Zn (P6/mmm); GGA-PBE; electronic DOS in a window of about ±0.2 eV centered on the Fermi energy: 0.321 states/eV per atom; average Fermi velocity: 12.96 10⁵ m/s
tantalum nitride (Fm-3m), keeping the CrN lattice; GGA-PBE (remark: without LO-TO splitting); ω_max(Γ): 624 1/cm
Ru4GeSi3 (R3), (0001)-plane biaxial strain: +1.5%; HSE (remark: doubtful); theoretical band gap: 0.6 eV
CoZrO3 (R3c); PBE+U (remark: doubtful: the run may have ended in a false, metastable or unconverged electronic or spin state); theoretical band gap: 0.0 eV
Hg2PBr (R-3m); PBEsol+D3(BJ); electronic DOS in a window of about ±0.2 eV centered on the Fermi energy: 0.323 states/eV per atom; average Fermi velocity: 6.252 10⁵ m/s
Pb2Ge5Si5 (P3m1); PET-OMat-S (machine-learned potential); ΔEf: 0.2 eV per atom
rock salt zirconium nitride (Fm-3m), +0.75% uniaxial strain parallel to [001]; MACE-MPA-0 (machine-learned potential); wavenumber of the lowest-lying optical phonon at the Brillouin zone centre (negative if imaginary): 400.0 1/cm
In5BN6 (P31m); r²SCAN; density: 6.860 g/cm^3; average nearest-neighbor distance ⟨dNN⟩: 1.914 Å; unit-cell edge length a: 5.867 Å; lattice parameter c: 5.432 Å; mean distance between the boron site and the 4 closest atoms: 1.636 Å
Ti3MoSi4 (Pm), +1% uniaxial strain parallel to [010]; GGA-PBE; unit-cell edge length a: 4.966 Å; lattice parameter b: 3.703 Å; lattice parameter c: 6.406 Å; density: 4.960 g/cm^3; average nearest-neighbor distance ⟨dNN⟩: 2.480 Å; smallest first-neighbour distance of molybdenum: 2.542 Å
silver (Fm-3m), P = 9 GPa; SCC-DFTB (tight binding); V/N: 18 A^3/atom [experiment: Ag (Fm-3m) at ambient pressure: volume 17.05 Å³/atom (293 K, diffraction)]
Cu2HgSiTe4 (Aem2); r²SCAN; theoretical band gap: 0.4 eV
GeSiCSn (Pmm2), P = 16 GPa; LDA; electronic DOS in a window of about ±0.2 eV centered on the Fermi energy: 0.231 states/eV per atom; average Fermi velocity: 8.982 10⁵ m/s
ZrRuSi (P-62m), P = 6 GPa; LDA (remark: doubtful); electronic DOS in a window of about ±0.2 eV centered on the Fermi energy: 0.435 states/eV per atom
scandium oxide (R3m), +2.4% uniaxial strain parallel to [11-20]; GGA-PBE; V/N: 13 A^3/atom [experiment: unstrained Sc2O3 (Ia-3): volume 11.89 Å³/atom (296 K, diffraction)]
SnGeSeTe, 2D sheet; GGA-PBE (remark: doubtful); E_vac − E_CBM: 3.2 eV
bismuth oxide (Pn-3m); TPSS (remark: doubtful); electronic DOS in a window of about ±0.2 eV centered on the Fermi energy: 0.359 states/eV per atom
Mg2GeSiO6 (R3); SevenNet-0+D3(BJ) (machine-learned potential); B0: 179 GPa
MoAl5 (P6322); rSCAN; electronic DOS in a window of about ±0.4 eV centered on the Fermi energy: 0.172 states/eV per atom
VNiSi (F-43m); GGA-PBE; wavenumber of the lowest-lying optical phonon at the Brillouin zone centre (negative if imaginary): 268.9 1/cm
ZrPtS4, sheet, -1% uniaxial strain in its plane, at right angles to a shortest lattice vector; SevenNet-0 (machine-learned potential); ΔE vs. the undeformed cell: 0.371 meV/atom; 2D uniaxial stress σ (positive in tension): -0.328 N/m
Hf2Ti2CN3 (Cm), +0.8% biaxial strain in the (001) plane; r²SCAN; unit-cell edge length a: 10.39 Å; lattice parameter b: 3.154 Å; lattice parameter c: 5.402 Å; density: 9.653 g/cm^3; average nearest-neighbor distance ⟨dNN⟩: 2.186 Å; smallest first-neighbour distance of nitrogen: 2.186 Å
RuCo4Cu (C2/m), -1.2% uniaxial strain parallel to [100]; MACE-MPA-0 (machine-learned potential); V/N: 12 A^3/atom
HfZrTiN3 (P3m1), +1% uniaxial strain parallel to [0001]; PET-MAD-S 1.6 (machine-learned potential); ΔE vs. the undeformed cell: 0.962 meV/atom; longitudinal stress in uniaxial tension (+) or compression (−): 2.753 GPa
PbTi2SnO6 (P4/mmm); GGA-PBEsol; V/N: 12 A^3/atom